Compound, Space group, System, Method, Remark, Result, measured
Bi3SbSeSTe4, -, sheet, DFT-PBE, doubtful: it includes the strain energy of another functional's geometry, alloy formation energy referenced to the corresponding Bi3SbSe2Te4 and Bi3SbS2Te4 sheets 3.391 meV atom⁻¹, -
CoRuCuAl, I-4m2, -, DFT-PBEsol, -, DOS near EF (about ±0.4 eV) 0.966 states/eV per atom; near-EF spin polarization -22.52 %; maximum site-projected spin moment 1.218 μB, -
TaNbC2, R-3m, "(11-20) surface, 7.9 Å film", DFT-r2SCAN, -, DOS near EF (about ±0.2 eV) 0.420 states/eV per atom, -
diindium trioxide, No. 12, -, PW91, -, calculated lowest direct band-gap energy E_dir 0.858 eV, In2O3 (Ia-3): band gap 2.6 eV
stishovite (silicon(IV) oxide), No. 136, "(100) surface plane, 10.5 Å thick film", MS2, -, calculated bandgap 5.26 eV, "bulk SiO2 (P42/mnm): optical gap 8.75 eV (single crystal, 290 K, optical absorption threshold)"
AlGa2InSb4, No. 8, -, DFT-PBE, -, K0 43 GPa, -
β-trigermanium tetranitride, -, -, PET-OMat-S (machine-learned potential), -, mean atomic volume 12.7 Å³/atom, -
icosahedral boron arsenide (B6As), -, -, DFT-PBE, -, calculated largest eigenvalue gap in the neighborhood of the Fermi level 2.715 eV; calculated gap between the highest occupied and lowest unoccupied levels 2.715 eV, band gap 3.2 eV
Li2AgSn, Fm-3m, "(110) surface, 4.5 Å film", revPBE, -, vacuum work function 3.28 eV, -
CuAu-ordered GaP0.5As0.5, No. 115, "Ge-on-Ga substitution (Ge_Ga), doped with 25% germanium", PBE+D3(BJ), -, calculated gap between the highest occupied and lowest unoccupied levels 0.000 eV, -
BiLi2NbO6 (11-20), No. 148, 10.5 Å thick film, DFT-PBEsol, doubtful: it includes the strain energy of another functional's geometry, surface energy per unit area 1.01 J m⁻², -
GeSiTi (001), No. 15, 6.5 Å thick film, DFT-PBEsol, -, average nearest-neighbour interatomic distance 2.567 angstrom; slab thickness between the outermost nuclei 4.655 angstrom; shortest nearest-neighbor distance 2.480 angstrom, -
Cu4OS, No. 215, -, DFT-PBE, -, mean atomic volume 16.6 Å³/atom, -
La3Sc (100), No. 44, 9.0 Å thick film, DFT-PBEsol, -, vacuum work function 2.89 eV, -
dhcp copper (10-10), -, 8.9 Å thick film, DFT-PBE, "doubtful: the k-mesh, or the interpolation on it, may be too coarse", DOS near EF (about ±0.2 eV) 0.350 states/eV per atom, -
ordered Si0.5Ge0.3Sn0.2, No. 160, -, DFT-PBEsol, -, ΔHf 0.09 eV per atom, -
NaBaPdH3, P63/mmc, "Ca substituting for Na, 1 in 6", DFT-PBE, -, total magnetization of the cell 0.989 μB; maximum site-projected spin moment 0.071 μB, -
K2CuAs, Cmcm, "(010) surface, 15.2 Å film", DFT-PBE, -, average nearest-neighbour interatomic distance 2.807 angstrom; slab thickness between the outermost nuclei 14.43 angstrom; shortest nearest-neighbor distance 2.297 angstrom, -
In4Ga2P3As3, Cm, -, DFT-PBEsol, -, mean atomic volume 24.8 Å³/atom, -
As3Ge5, No. 221, "neutral Ge vacancy (V_Ge) (next to 6 Ge), 32 atoms per supercell", DFT-PBEsol, -, DOS near EF (about ±0.4 eV) 0.444 states/eV per atom, -
zinc-blende cadmium monoxide (110), -, 7.3 Å thick film, r2SCAN+D4, doubtful: it includes the strain energy of another functional's geometry, surface energy per unit area 0.96 J m⁻², "CdO (Fm-3m): mean surface energy 0.5 J/m² (rough surface enthalpy from heat of dissolution of powder, heat of solution calorimetry)"
AlIn2N3 (100), No. 36, 15.4 Å thick film, HSE06@PBE, -, calculated bandgap 1.73 eV, -
In2GaSb3Te9, -, sheet, DFT-PBE, doubtful: it includes the strain energy of another functional's geometry, alloy formation energy referenced to the corresponding InSbTe3 and GaSbTe3 sheets -0.147 meV atom⁻¹, -
CrSe2V, No. 164, -, vdW-DF-cx, not the ground state, DOS near EF (about ±0.2 eV) 0.924 states/eV per atom; mean Fermi velocity ⟨vF⟩ 2.436 10⁵ m/s; near-EF spin polarization 51.41 %; maximum site-projected spin moment 3.037 μB, -